First-principles data

Task: estimate the MACE-MPA-0 (machine-learned potential) result for Bi3AlO6 (#146) (remark: without LO-TO splitting).
Answer: highest zone-center phonon 586 cm-1

Q: What does PBEsol give for LaLuO3 (#156) (remark: doubtful: it includes the strain energy of another functional's geometry)?
A: The formation energy is -3.54 eV/atom.

Q: What does LAK give for La2PtSnO6 (#148)?
A: The density of states within about 0.2 eV of the Fermi level is 0.446 states/eV per atom.

Q: What does PBE+D3 give for In2GaAs3 (Imm2) (+2% biaxial strain in the (001) plane) (remark: without LO-TO splitting)?
A: The highest zone-center phonon is 257 cm-1.

Q: What does PBE give for HfZr2VN4 (#99) ((001)-plane biaxial strain: -1%)?
A: The strain normal to the (001) plane is 0.455 %.

Task: estimate the r²SCAN+D3(BJ)-ATM result for La2YAl3O9 (P-3m1) (-0.8% uniaxial strain along [11-20]).
Answer: volume 10.5 Å³/atom

Task: estimate the PET-OMAD-S (machine-learned potential) result for AgCl (#216).
Answer: volume 25.5 Å³/atom
As measured, AgCl (Fm-3m) has a volume of 21.33 Å³/atom (diffraction).

Task: estimate the r2SCAN result for W3Ag (#10).
Answer: density of states within about 0.2 eV of the Fermi level 0.623 states/eV per atom and mean Fermi velocity 3.889 10⁵ m/s

Task: estimate the PBEsol result for Zr4TaC5 (#139).
Answer: formation energy -0.89 eV/atom

Task: estimate the r2SCAN result for Ir3Pd (#221).
Answer: bulk modulus 325 GPa

Q: What does HSE06 give for SiGe (#51) ((010)-plane biaxial strain: -1%) (remark: doubtful: the step to a band edge, which was taken from another method's bands, may not hold here)?
A: The calculated smallest direct gap is 1.063 eV.

Task: estimate the PBE result for Al2AsSb (#160) ((11-20)-plane biaxial strain: -1%).
Answer: lattice constant a 4.206 Å, lattice constant c 20.55 Å, density 3.935 g/cm³, mean distance to the nearest neighbour 2.525 Å, shortest distance from As to its first shell of neighbours 2.472 Å and longest distance from As to its first shell of neighbours 2.551 Å

Task: estimate the PBEsol result for Zr2FePt3 (#166) (sheared by +5.4% between the [0001] and [1-100] axes).
Answer: mean distance to the nearest neighbour 2.657 Å, shortest distance from Zr to its first shell of neighbours 2.913 Å and longest distance from Zr to its first shell of neighbours 3.197 Å

Task: estimate the PET-MAD-S 1.6 (machine-learned potential) result for Cd3In (#71) (uniaxial strain ε = +1.6% along [100]).
Answer: volume 23.4 Å³/atom

Task: estimate the LDA result for Pd2ScHg (#225) (same cell size and shape as Pd2AuHg).
Answer: calculated band gap 0.00 eV

Q: What does PBEsol give for HfSiC2 (#186) (same cell size and shape as TiSiC2)?
A: The calculated band gap is 0.81 eV.

Task: estimate the PW91 result for LaScO3 (#156).
Answer: static dielectric constant 25.4
Experiment gives LaScO3 (Pnma) a static permittivity of 30 (298 K).

Q: What does r2SCAN give for InGa3O6 (Cm) (remark: doubtful: it includes the strain energy of another functional's geometry)?
A: The formation energy is -1.93 eV/atom.

Task: estimate the optB88-vdW result for WSSe (#164) (uniaxial strain ε = +0.75% along [11-20]).
Answer: calculated smallest direct gap 1.589 eV
When WSSe (alloy, P63/mmc) is measured, the optical gap is 1.77 eV (1 layer, micro-photoluminescence peak).

Task: estimate the MACE-MPA-0 (machine-learned potential) result for NbTi3O8 (P2/m).
Answer: formation energy -3.04 eV/atom

Task: estimate the rev-vdW-DF2 result for CdPbTeSe (#187).
Answer: volume 38.5 Å³/atom

Task: estimate the PBEsol result for CaPd2Ge2 (#139) ((001)-plane biaxial strain: -1.5%).
Answer: calculated band gap 0.00 eV
Measurements on unstrained CaPd2Ge2 (I4/mmm) find a band gap of 0 eV (a metal, no gap).

Q: What does LDA give for NaZnAs (#129) ((001)-plane biaxial strain: +0.75%) (remark: without LO-TO splitting)?
A: The highest zone-center phonon is 245 cm-1.

Task: estimate the r²SCAN+D3(BJ) result for Ge7Sn (#38).
Answer: volume 24.1 Å³/atom

Task: estimate the BLYP result for GaAlP2 (#156) (uniaxial strain ε = -0.8% along [0001]).
Answer: hole mass (harmonic mean over directions) 0.298 m_e

Task: estimate the LDA result for CrNiAs (#189).
Answer: volume 11.9 Å³/atom
Experiment gives it a volume of 13.09 Å³/atom (diffraction).

Task: estimate the PBEsol result for Ge2STe (#160) ((10-10)-plane biaxial strain: +1.5%).
Answer: lattice constant c 20.00 Å, density 5.539 g/cm³, mean distance to the nearest neighbour 2.661 Å, shortest distance from Ge to its first shell of neighbours 2.542 Å, longest distance from Ge to its first shell of neighbours 2.927 Å and strain normal to the (10-10) plane -0.987 %

Q: What does HSE06@PBE give for GeSiO4 (#69) (under 4 GPa pressure)?
A: The calculated band gap is 6.35 eV.

Q: What does PW91 give for Ti2Al3C4 (P63/mmc) (on the lattice of Zr2Al3C4)?
A: The calculated band gap is 0.00 eV.

Q: What does SCAN give for MnFePtNi (Pmmm) (+6.75% shear strain between [100] and [010])?
A: The density of states within about 0.4 eV of the Fermi level is 0.623 states/eV per atom and the largest spin moment on one atom is 3.646 μB.

Task: estimate the PBE result for Li3Ag (#225).
Answer: density of states within about 0.2 eV of the Fermi level 0.376 states/eV per atom and mean Fermi velocity 7.585 10⁵ m/s

Task: estimate the RPBE result for InAlO3 (#161) (remark: doubtful).
Answer: hole mass (harmonic mean over directions) 2.897 m_e